[Stillinger-Weber (force field)] ordered Cd0.5Zn0.5Te (P-4m2), +0.8% uniaxial deformation along [001]: atomic volume = 31 Å³ per atom
[LDA] CdCl2-type nickel dichloride, biaxially strained by -1.5% in the (0001) plane: atomic volume = 18 Å³ per atom [experiment: unstrained NiCl2 (R-3m): volume 20.31 Å³/atom (diffraction)]
[r²SCAN+D3(BJ)] titanium(III) oxychloride (Pmmn), biaxially strained by +1.5% in the (001) plane: atomic volume = 16 Å³ per atom [experiment: unstrained TiOCl (Pmmn): volume 17.14 Å³/atom (diffraction)]
[r²SCAN] SrZnAl2As (P3m1): atomic volume = 23 Å³ per atom
[GGA-PBE] Sc7Hf4Co4 (Fm-3m): atomic volume = 19 Å³ per atom
[PET-MAD-S 1.6 (machine-learned potential)] SrCa3Zn2As4 (Amm2): atomic volume = 29 Å³ per atom
[PET-OMat-S (machine-learned potential)] molybdenum tetraboride (Immm): atomic volume = 9 Å³ per atom
[GGA-PBEsol] TiCoSi4 (Amm2): atomic volume = 13 Å³ per atom
[SevenNet-0+D3(BJ) (machine-learned potential)] Sn2HfGeSi2N8 (Cm), -1.6% uniaxial deformation along [001]: atomic volume = 11 Å³ per atom
[SevenNet-0 (machine-learned potential)] Al4ZrC4 (P-3m1), -3% uniaxial deformation along [1-100]: atomic volume = 12 Å³ per atom
[PET-MAD-S 1.6 (machine-learned potential)] Pb2F2ClBr (P4mm), +3% uniaxial deformation along [100]: atomic volume = 22 Å³ per atom
[GGA-PBEsol] CoMoSi (P-62m), pressure: 3 GPa: atomic volume = 12 Å³ per atom
[SevenNet-l3i5 (machine-learned potential)] In2PAs (P-4m2): atomic volume = 28 Å³ per atom
[SCAN] ordered Hf0.5Ti0.5N (P-6m2): atomic volume = 10 Å³ per atom
[r²SCAN] TiVGe2Si2 (F222): atomic volume = 14 Å³ per atom
[r²SCAN+rVV10] GaAlAsSb (Pmm2): atomic volume = 26 Å³ per atom
[PET-OMat-S (machine-learned potential)] CoNiGe2 (Pmc21): atomic volume = 13 Å³ per atom
[r²SCAN] BeAl2CSi (P3m1), at 3 GPa: atomic volume = 14 Å³ per atom
[PET-OMat-S (machine-learned potential)] Hg2SnS3 (P-3m1): atomic volume = 23 Å³ per atom
[GGA-PBE] 3C-SiC (F-43m): atomic volume = 10 Å³ per atom [experiment: volume 10.35 Å³/atom (diffraction)]
[non-SCC DFTB (tight binding)] alpha-cristobalite silicon dioxide (P41212): atomic volume = 14 Å³ per atom [experiment: volume 14.27 Å³/atom (diffraction)]
[LDA] ordered Cs0.2K0.8 (C2/m): atomic volume = 70 Å³ per atom
[vdW-DF-cx] CaPb3 (Pm-3m): atomic volume = 29 Å³ per atom [experiment: volume 29.25 Å³/atom (diffraction)]
[PET-OMat-S (machine-learned potential)] zinc-blende gallium(III) nitride: atomic volume = 12 Å³ per atom [experiment: GaN (P63mc): volume 11.52 Å³/atom (diffraction)]